Simulation summary

crystal & space group & case & method & remark & result & lab value \\
\hline
CeGa & Cmcm & - & rMS-RPBEl & - & DOS within ~0.2 eV of E_F 1.911 states/eV per atom; ⟨v_F⟩ 1.012 10⁵ m/s; spin polarization ratio near the Fermi energy 73.31 %; highest spin magnetic moment among all atomic sites 0.803 Bohr magnetons & - \\
Zn₅S₄Te & I4̄ & - & DFT-HSE06 & - & atomic volume 21.5 A^3/atom & - \\
Ca₂ZnO₃ & P3̄m1 & using the Ca₂CdO₃ cell parameters & LC-ωPBE & - & computed minimum direct energy gap 9.549 eV & - \\
LiLaSe2 & R-3m & - & WC & - & atomic volume 25.0 A^3/atom & - \\
ZrTi₃Co₂Ge₂ & Pm & - & DFT-r2SCAN & doubtful: two programs disagree under PBEsol & imaginary part of the refractive index at 589 nm 3.353 & - \\
C₆H₆Se₆ & P2₁/c & - & HSE06+D3(BJ) & doubtful: it includes the strain energy of another functional's geometry & formation energy from the elements 0.21 eV per atom & - \\
Sr₄Pb₃O₁₀ & I4/mmm & - & DFT-PBEsol & - & DOS within ~0.4 eV of E_F 0.387 states/eV per atom & - \\
Co₃Cu₂ & R3̄m & - & HISS & - & DOS within ~0.2 eV of E_F 0.218 states/eV per atom; spin polarization ratio near the Fermi energy -7.94 %; highest spin magnetic moment among all atomic sites 2.191 Bohr magnetons & - \\
Ga₂Te₅ & I4/m & +3% [100] uniaxial strain & DFT (LDA) & - & computed bandgap 0.98 eV & Ga2Te5 (I4/m): smallest direct gap 1.36 eV (film, optical absorption corrected for scattering) \\
Pd₃Si₄ & C2/m & - & SevenNet-0 (machine-learned potential) & - & polycrystalline shear modulus in the Voigt-Reuss-Hill approximation 24.01 GPa; VRH Young's modulus 68.02 GPa; ν_H 0.416; polycrystalline longitudinal sound velocity 5.152 km s⁻¹; polycrystalline shear wave velocity 1.948 km s⁻¹; Θ_D (elastic) 260.2 K & - \\
U4Ir4TlIn & P4/m & - & DFT-PBEsol & - & total magnetic moment per atom 0.24 μB/atom & - \\
C₃₂H₃₀O₈S₂ & P1̄ & at 2 GPa & rVV10 & - & longest center-to-vertex distance in the C coordination polyhedron 1.493 Å; volumetric strain -9.475 % & - \\